{"formula": "monoclinic BiOsSe", "sg": "P21/c", "xc": "r²SCAN", "V/N [Å³ per atom]": 21.4}
{"formula": "monoclinic Na3Bi2O6", "sg": "P2/c", "xc": "r2SCANh", "V/N [Å³ per atom]": 14.4}
{"formula": "Co3IrSb4S4", "sg": "R3", "xc": "r²SCAN", "V/N [Å³ per atom]": 17.1}
{"formula": "monoclinic BiSb3S6", "sg": "P21/m", "xc": "r2SCAN+rVV10", "V/N [Å³ per atom]": 25.6}
{"formula": "trigonal Ba5Pa4O15", "sg": "P-3c1", "xc": "r²SCAN", "V/N [Å³ per atom]": 17.2}
{"formula": "rhombohedral Cu3Al4SbSe6", "sg": "R3", "xc": "r²SCAN", "V/N [Å³ per atom]": 22.6}
{"formula": "B2 IrAl", "xc": "r²SCAN", "V/N [Å³ per atom]": 13.4}
{"formula": "triclinic Ba7Sr6Hg(O2)14", "sg": "P-1", "xc": "r²SCAN", "V/N [Å³ per atom]": 15.8}
{"formula": "monoclinic CaBiMn2GaO8", "sg": "P21/m", "xc": "r2SCAN+rVV10", "V/N [Å³ per atom]": 11.9}
{"formula": "CuTa2O6", "sg": "P42/mnm", "xc": "r2SCAN+U+rVV10", "V/N [Å³ per atom]": 11.3}
{"formula": "cubic Co7Al", "sg": "Fm-3m", "xc": "r²SCAN", "V/N [Å³ per atom]": 11.1}
{"formula": "orthorhombic FeTi3O8", "sg": "Immm", "xc": "r2SCAN+U", "V/N [Å³ per atom]": 10.4}
{"formula": "monoclinic ordered Mg0.5Cd0.5Te", "sg": "P2/m", "xc": "r²SCAN", "V/N [Å³ per atom]": 35.2}
{"formula": "hexagonal Al4SiC4", "xc": "r²SCAN", "V/N [Å³ per atom]": 11.2, "lab value": "volume = 11.20 Å³/atom (298 K, diffraction)"}
{"formula": "Li8TlPb2BiO12", "sg": "P2", "xc": "r²SCAN", "V/N [Å³ per atom]": 10.7}
{"formula": "trigonal Ta2NbB6", "sg": "P-3m1", "xc": "r²SCAN", "V/N [Å³ per atom]": 9.8}
{"formula": "orthorhombic TcIrAl3", "sg": "Cmcm", "xc": "r²SCAN", "V/N [Å³ per atom]": 13.8}
{"formula": "CuMg12BS14", "sg": "P1", "xc": "r2SCANh", "V/N [Å³ per atom]": 21.3}
{"formula": "CH2BPS", "sg": "P3m1", "xc": "r2SCAN+rVV10", "V/N [Å³ per atom]": 12.0}
{"formula": "monoclinic PbGd8O13", "sg": "P21/m", "xc": "r²SCAN", "V/N [Å³ per atom]": 14.7}
{"formula": "Ni3GeV4O16", "sg": "P-1", "xc": "r2SCAN+U", "V/N [Å³ per atom]": 11.3}
{"formula": "cubic HfCoPt6", "sg": "Fm-3m", "xc": "r²SCAN", "V/N [Å³ per atom]": 15.4}
{"formula": "orthorhombic perovskite NaPaO3", "xc": "r²SCAN", "V/N [Å³ per atom]": 14.5}
{"formula": "rhombohedral Sc2Hf4Ta2C7O", "sg": "R-3m", "case": "no spin", "xc": "r²SCAN", "V/N [Å³ per atom]": 11.9}